Simulation summary

CsCl-type PdAl (-1% uniaxial strain along [111]) was studied in rMS-RPBEl, where its atomic volume equals 14.2 Å³/atom.
GeC (No. 156) (-3% biaxial strain in the (0001) plane) was studied in r2SCAN+rVV10, where its atomic volume equals 12.0 Å³/atom.
Hf4Al3 (No. 191) was studied in LAK, where its atomic volume equals 19.5 Å³/atom.
V2RuNi3 (No. 123) was studied in PBEsol, where its atomic volume equals 11.6 Å³/atom.
Ag2CdGeTe3S (No. 1) (P1 order with 67% unlike pairs) was studied in PBEsol, where its atomic volume equals 28.7 Å³/atom.
Within LDA, TiZnAl (No. 194) (+1% uniaxial strain along [1-100]) is found to have an atomic volume of 14.7 Å³/atom.
Within PET-OMAD-S+D3(BJ) (machine-learned potential), Zn4P6N12S (No. 217) (-4.5% uniaxial strain along [111]) is found to have an atomic volume of 11.4 Å³/atom.
Hf2FeIr2NiAl2 (P-4m2) was studied in PBEsol, where its atomic volume equals 14.5 Å³/atom.
Within r2SCAN, Pb2CoTeO6 (No. 148) (+1.2% uniaxial strain along [0001]) is found to have an atomic volume of 12.9 Å³/atom. In experiments on unstrained Pb2CoTeO6 (Fm-3m), the volume is 12.82 Å³/atom (diffraction).
Within EAM (force field), CoPd2Ni9 (No. 123) is found to have an atomic volume of 11.7 Å³/atom.
ordered MoSn0.5Ge0.5 (No. 160) was studied in r2SCAN, where its atomic volume equals 17.1 Å³/atom.
CsLaSn2O6 (P4/mmm) (-0.5% uniaxial strain along [001]) was studied in SevenNet-0 (machine-learned potential), where its atomic volume equals 14.3 Å³/atom.
ordered Cd0.25Mg0.75O (No. 25) was studied in r2SCAN, where its atomic volume equals 12.8 Å³/atom.
Within HSE06, Sc2CoSnGe (No. 12) is found to have an atomic volume of 18.4 Å³/atom.
Within SevenNet-0 (machine-learned potential), TiPdGe (No. 62) is found to have an atomic volume of 15.8 Å³/atom. As measured, TiPdGe (P-62m) has a volume of 15.52 Å³/atom (293 K, diffraction).
Within PBEsol, Zn2MoO4 (C2/c) (+2.4% uniaxial strain along [010]) is found to have an atomic volume of 13.3 Å³/atom.
Within HSE06, cubic In2Ge2O7 (+2.4% uniaxial strain along [110]) is found to have an atomic volume of 10.5 Å³/atom. When unstrained In2Ge2O7 (C2/m) is measured, the volume is 12.73 Å³/atom (300 K, diffraction).
Within r2SCAN, InBiSi2O7 (No. 5) is found to have an atomic volume of 12.8 Å³/atom.
Within MACE-MPA-0 (machine-learned potential), TiIr3SiGe (No. 187) is found to have an atomic volume of 14.3 Å³/atom.
trigonal Se (No. 152) was studied in r2SCAN+D3(BJ) (remark: doubtful: it relaxed to a cell whose proportions differ from the given one's by over 8%), where its atomic volume equals 27.0 Å³/atom. In the lab, it shows a volume of 27.26 Å³/atom (diffraction).
Ru3Ir2Si5 (No. 12) was studied in r2SCAN, where its atomic volume equals 12.8 Å³/atom.
Within PBEsol, CuGe2SSe2 (No. 156) is found to have an atomic volume of 18.4 Å³/atom.
ordered In0.75Ga0.25As0.75P0.25 (No. 123) was studied in PBEsol, where its atomic volume equals 21.1 Å³/atom.
Within PBEsol, FeZnPb2O6 (R3) is found to have an atomic volume of 12.4 Å³/atom.